DFT (PBEsol) gives the (010) surface of W3MoSi8 [Cmmm] (7.8 Å film) a work function of 4.53 eV. PET-OMat-S (machine-learned potential) gives InGaAlN₃ [P3m1, no. 156] a compression modulus of 152 GPa. PET-MAD-S 1.6 (machine-learned potential) gives C49 titanium disilicide (001) [Cmcm, no. 63] (t_film = 5.3 Å) a surface formation energy of 1.94 J m-2. DFT (PBE) gives the (001) surface of orthorhombic CuS [Cmcm] (5.5 Å film) a D(E) averaged from about 0.2 eV below to about 0.2 eV above E_F of 0.771 states/eV per atom. DFT (PBEsol) gives the (010) surface of Ti2SiGe [C2/m] (7.3 Å film) (remark: doubtful: it includes the strain energy of another functional's geometry) a surface formation energy of 1.89 J m-2. hybrid DFT (HSE06) predicts that a nanosheet of BiScSb₂Se₂Te₄ (remark: doubtful) has an EA of 4.48 eV. LAK gives the (100) surface of InGaAs2 [Pmn21] (4.2 Å film) an ionization potential of 5.39 eV. PBE+D3(BJ) predicts that a neutral Nb vacancy in NbWSSe3 [P3m1] (24-atom cell) has a D(E) averaged from about 0.4 eV below to about 0.4 eV above E_F of 0.315 states/eV per atom. rev-vdW-DF2 gives InGaSeTe [R3m, no. 160] a volume per atom of 31.0 Å³ per atom. optB86b-vdW predicts that a sheet of InS [P63/mmc] (4 layers) has an ionization potential of 6.05 eV. r2SCAN+SOC gives a neutral Ge-on-Si antisite (next to 4 Ge, 3 Nb, 1 Si and 2 W) in NbWGeSi3 [Pm] (24-atom cell) a D(E) averaged from about 0.4 eV below to about 0.4 eV above E_F of 0.247 states/eV per atom. DFT (PBE) gives the (010) surface of Nb2Se3 [P21/m] (5.2 Å film) an EA of 4.41 eV. DFT (PBEsol) predicts that P substituting for Ge (site 3 of 4) in SnSi3Ge4 [P3m1] (1 in 16) has a D(E) averaged from about 0.4 eV below to about 0.4 eV above E_F of 0.135 states/eV per atom. DFT (r2SCAN) gives a sheet of NbMoS4 [Cm] (2 layers) a D(E) averaged from about 0.2 eV below to about 0.2 eV above E_F of 0.456 states/eV per atom. PET-MAD-S 1.6 (machine-learned potential) predicts that neutral antisite germanium on the tungsten sublattice (Ge(W)) (next to 3 Ge and 7 Si) in W₃GeSi₅ [Fmm2, no. 42] (27-atom supercell, elemental reference states) has a formation energy of 4.56 eV. DFT-LDA predicts that rutile germanium oxide (100) [P4₂/mnm, no. 136] (t_film = 17.7 Å) has a theoretical minimum vertical band gap of 1.593 eV. In the lab, bulk GeO2 (rutile, P42/mnm) shows a band gap of 4.68 eV (10 K, optical absorption). DFT (PBE) predicts that a neutral Ga vacancy (site 1 of 2) in GaAl2As3 [P3m1] (36-atom cell) (remark: doubtful) has a net spin magnetic moment per cell of 0.375 μ_B and a maximum spin magnetic moment on a single atom of 0.099 μ_B. SCAN gives neutral antisite carbon on the silicon sublattice (C(Si)) in SiC (carborundum) [R3m, no. 160] (54-atom simulation cell, -1% equibiaxial strain parallel to (111)) a theoretical widest gap in the density of states around E_F of 1.645 eV and a theoretical E_LUMO − E_HOMO of 1.645 eV. Experimentally, undoped SiC (phase not stated) has a band gap of 3.25 eV. DFT (PBEsol) gives CdAs (010) [Pbca, no. 61] (t_film = 7.8 Å) a surface formation energy of 0.53 J m-2. DFT (PBEsol) predicts that TiSi (titanium monosilicide) [Cmmm, no. 65] has a D(E) averaged from about 0.2 eV below to about 0.2 eV above E_F of 0.542 states/eV per atom and an average Fermi velocity of 4.386 10⁵ m/s. DFT (PBE) predicts that Na₄Zn₂SnGeO₈ [P-1, no. 2] has a crystal density of 4.942 g/cc, a mean nearest-neighbour (NN) spacing of 2.117 Å, a unit-cell parameter a of 5.706 Å, a b-axis length of 6.217 Å, a unit cell dimension c of 6.246 Å and a mean interatomic distance between germanium and its 6 nearest neighbouring atoms of 1.990 Å. HSE06@PBE gives theta-aluminium oxide (100) (t_film = 11.6 Å) a theoretical minimum vertical band gap of 6.220 eV. Experimentally, bulk Al2O3 (α, R-3c) has a band gap of 8.7 eV (single crystal). DFT (PBE) gives Sb substituting for Si in HfSiO4 [I41/amd] (1 in 8) an energy of substitution of 7.61 eV. PBEsol+U predicts that ilmenite-type MnGeO3 [R-3] has a maximum spin magnetic moment on a single atom of 4.607 μ_B. In the lab, it shows an ordered moment of 4.6 μB (for Mn, at 4.2 K, by neutron diffraction, on a powder).